DFT results

When Sc2SeTe2 (space group R-3m) is calculated with DFT (r2SCAN), the calculated band gap is 0.5 eV.

When Ba2CaMgC4O12 (space group Pm) is calculated with RS-DDH, the calculated band gap is 8.4 eV.

We ran HISS on Mg3ZnSeTe3 (space group Cm) and found that its calculated band gap is 2.9 eV.

When Hg4SnS4Te (space group R3m) is calculated with hybrid DFT (HSE06), the calculated band gap is 0.0 eV.

We ran WC on MgCuGa (space group I4mm) (on the lattice of MgPdGa) and found that its calculated band gap is 0.0 eV.

We ran AM05 on CaZn4Se4Te (space group Imm2) (sheared by +3% between the [100] and [010] axes) and found that its calculated band gap is 1.0 eV.

When PbBi2S4 (space group R-3m) is calculated with hybrid DFT (HSE06), the calculated band gap is 1.3 eV.

When KAuSe2 (space group P4/mbm) is calculated with hybrid DFT (HSE06), the calculated band gap is 1.8 eV.

When Ga4AlAsBi4 (space group R3m) (in the Ga4AlAsSb4 lattice) is calculated with DFT (r2SCAN), the calculated band gap is 0.0 eV.

We ran mBEEF on Ga2Al4P3As3 (space group P3m1) and found that its calculated band gap is 1.8 eV.

When Zr2CoSi2 (space group Immm) is calculated with DFT (r2SCAN), the calculated band gap is 0.0 eV.

We ran DFT (r2SCAN) on CuAg2C3N3S3 (space group Cm) (+3.6% biaxial strain parallel to (001), zero out-of-plane strain) and found that its calculated band gap is 2.3 eV.

We ran GFN1-xTB (tight binding) on CuAgBr2 (space group P-4m2) and found that its calculated band gap is 2.1 eV.

We ran hybrid DFT (HSE06) on Ta2WCo (space group Fm-3m) (in the Ta2WRu lattice) and found that its calculated band gap is 0.0 eV.

When Mo2Ru2CoIrSi6 (space group Fmm2) (+2.4% shear strain between [010] and [001]) is calculated with DFT (PBEsol), the calculated band gap is 0.0 eV.

When MgCd2C3N6 (space group C2/m) is calculated with PBE0, the calculated band gap is 4.3 eV.

When Be2Zn2SeTe3 (space group Cm) is calculated with DFT (PBEsol), the calculated band gap is 1.5 eV.

As measured, unstrained V2O5 (orthorhombic layered (Pmmn)) has an optical gap of 2.3 eV (single crystal, 300 K, transmission EELS). When alpha-vanadium pentoxide (space group Pmmn) (+4.5% [010] uniaxial strain) is calculated with PBE0, the calculated band gap is 4.1 eV.

We ran HSE12 on Hf2N2Se (space group P-3m1) and found that its calculated band gap is 1.7 eV.

We ran HISS on ScPtNiIn (space group I-4m2) and found that its calculated band gap is 0.0 eV.

When ZnCdAl3GaO8 (space group P-1) is calculated with DFT (r2SCAN), the calculated band gap is 2.8 eV.

When Cd4Pt2InAl (space group P-6m2) is calculated with hybrid DFT (HSE06), the calculated band gap is 0.0 eV.

When SrGaSi (space group Pmmm) is calculated with HSE12+SOC, the calculated band gap is 0.0 eV.

Measurements on unstrained SiC (2H, P63mc) find a band gap of 3.2 eV. We ran DFT (r2SCAN) on wurtzite silicon carbide (sheared by +1.5% between the [1-100] and [11-20] axes) and found that its calculated band gap is 2.6 eV.

When MgY2GeO6 (space group R-3) is calculated with MS1, the calculated band gap is 5.5 eV.

When AuAgIn4 (space group P4/mmm) is calculated with TM, the calculated band gap is 0.0 eV.

We ran SCAN+rVV10 on TaTiHf4Si4 (space group P4/m) and found that its calculated band gap is 0.0 eV.

We ran PBEsol+DMFT on Sc6AlFeO2 (space group Fm-3m) and found that its calculated band gap is 0.0 eV.

When SnPbS2 (Pnma) is measured, the optical gap is 1.05 eV. When SnPbS2 (space group Pm) is calculated with r²SCAN+rVV10, the calculated band gap is 0.7 eV.

When zirconium molybdate (space group P-3m1) is calculated with RS-DDH, the calculated band gap is 5.7 eV.

We ran r²SCAN0 on Zn3S2Se (space group I-4m2) (-1.5% biaxial strain in the (100) plane, other dimensions held) and found that its calculated band gap is 4.1 eV.

When Cu2Al2SeSTe2 (space group C2) (-1.5% [010] uniaxial strain) is calculated with hybrid DFT (HSE06), the calculated band gap is 1.8 eV.